Calculated properties

When ZrCuRbS3 (Cmcm) is measured, the band gap is 1.44 eV (diffuse reflectance).
Q: What does B3LYP give for orthorhombic ZrCuRbS3 [Cmcm, orthorhombic]?
A: The calculated band gap is 2.0 eV.

Task: estimate the HSE06+D3 result for orthorhombic VMg2BiO6 [Pnma, orthorhombic].
Answer: V/N 13 Å³/atom

Task: estimate the vdW-DF2 result for CsErZnTe3 [Cmcm].
Answer: formation enthalpy -1.1 eV/atom

Experimentally, PbNb3 (Pm-3n) has a = 5.333 Å (diffraction).
Task: estimate the SCAN result for A15 PbNb3.
Answer: cell length a 5.336 Å

Measurements on CeSi (Pnma) find a saturation moment per atom of 0.875 μB (orthorhombic FeB-type, single crystal).
Q: What does BLYP give for orthorhombic CeSi [Pnma, orthorhombic]?
A: The total magnetic moment per atom is 0.5 μB per atom.

Q: What does revPBE give for cubic InHfPd2 [Fm-3m, cubic]?
A: The formation enthalpy is -0.7 eV/atom.

Task: estimate the HSEsol result for K2Mo3O10 [C2/c].
Answer: calculated band gap 5.0 eV

When FeOCl (Pmmn) is measured, the formation enthalpy is -99.1 kcal/mol, or -1.43 eV/atom (298 K).
Task: estimate the revPBE+D3 result for orthorhombic FeOCl [Pmmn, orthorhombic] (remark: D3 may have made this false).
Answer: formation enthalpy -1.0 eV/atom

In experiments on TiBa2O4 (P21/c), the volume is 17.61 Å³/atom (diffraction).
Q: What does DFT-PBEsol give for monoclinic TiBa2O4?
A: The V/N is 17 Å³/atom.

Q: What does DFT-PBEsol give for monoclinic Eu2O6S [C2/c, monoclinic]?
A: The spin moment of europium is 5.99 μB and the spin moment of oxygen is 0.22 μB.

In experiments on UAs2 (P4/nmm), the volume is 21.15 Å³/atom (diffraction).
Q: What does HSE06+D3 give for tetragonal UAs2 [P4/nmm, tetragonal]?
A: The V/N is 21 Å³/atom.

Experiment gives Sn2Na3ClF6 (R-3c) a band gap of 3.88 eV (UV-vis-NIR diffuse reflectance).
Task: estimate the QSGW result for rhombohedral Sn2Na3ClF6 [R-3c, rhombohedral] (on the r2SCAN structure).
Answer: calculated band gap 6.9 eV